strontium tin sulfide SrSnS3 (space group Pnma, No. 62), +3% [100] uniaxial strain by GGA-PBE → hole mass (harmonic mean over directions) 0.841 m_e
SiPN3 (space group Amm2) by GGA-PBE → static dielectric constant 9.0
GeSi3O8 (space group C2, No. 5) by rigid-ion Morse (force field) → volume 14.5 Å³/atom
Ga (space group I-43d), +1.6% uniaxial strain along [111], other dimensions held by r2SCAN meta-GGA → calculated band gap 0.00 eV; vs experiment: unstrained Ga (phase not stated): band gap = 0 eV (a metal, no gap)
BaCaFeNbO6 (space group F-43m), on the lattice of SrCaFeNbO6 by GGA-PBE (remark: doubtful) → net magnetic moment 0.27 μB/atom
barium zirconium titanium oxide Ba2ZrTiO6 (space group Amm2, No. 38) by rSCAN → calculated band gap 2.57 eV; vs experiment: Ba2ZrTiO6 (alloy, Pm-3m): band gap = 3.3 eV (diffuse reflectance)
Zr2NbCN2 (space group P-3m1, No. 164), at the lattice parameters of Zr2VCN2 by GGA-PBE → resistivity times mean free path, ρλ (along c) 11.38 10⁻¹⁶ Ω m²
MoSiC2 (space group P3m1, No. 156), (10-10) biaxial strain, ε = +2% by GGA-PBEsol → volume 11.8 Å³/atom
potassium telluride (K2Te) (space group Fm-3m, No. 225) by r2SCAN meta-GGA (remark: doubtful) → hole mass (harmonic mean over directions) 2.843 m_e
molybdenum tantalum sulfide Mo3TaS8 (space group P-6m2, No. 187) by optB88-vdW → calculated band gap 0.00 eV
zinc-blende gallium arsenide (space group F-43m, No. 216), (110) biaxial strain, ε = +2% by GFN1-xTB (tight binding) → volume 24.8 Å³/atom; vs experiment: unstrained GaAs (F-43m): volume = 22.59 Å³/atom (diffraction)
La2ZrN2S2 (space group P-6m2, No. 187) by GGA-PBE (remark: without LO-TO splitting) → highest zone-center phonon frequency 454 cm-1
ruthenium cobalt nickel silicide RuCo2Ni2Si10 (space group R3m, No. 160), P = 3 GPa by GGA-PBEsol → volume 12.9 Å³/atom
lead niobium oxide PbNbO3 (space group Pm-3m, No. 221) by DFT-LDA → volume 13.1 Å³/atom
TaNbC2 (space group P4/mmm), +0.75% uniaxial strain along [110] by r2SCAN meta-GGA → mean transverse strain -0.162 %
tungsten molybdenum nitride WMoN2 (space group Pmm2, No. 25), (100) biaxial strain, ε = -2% by GGA-PBEsol → density of states within about 0.2 eV of the Fermi level 0.493 states/eV per atom, energy relative to the unstrained cell 20.18 meV/atom, mean in-plane stress, positive in tension -16.67 GPa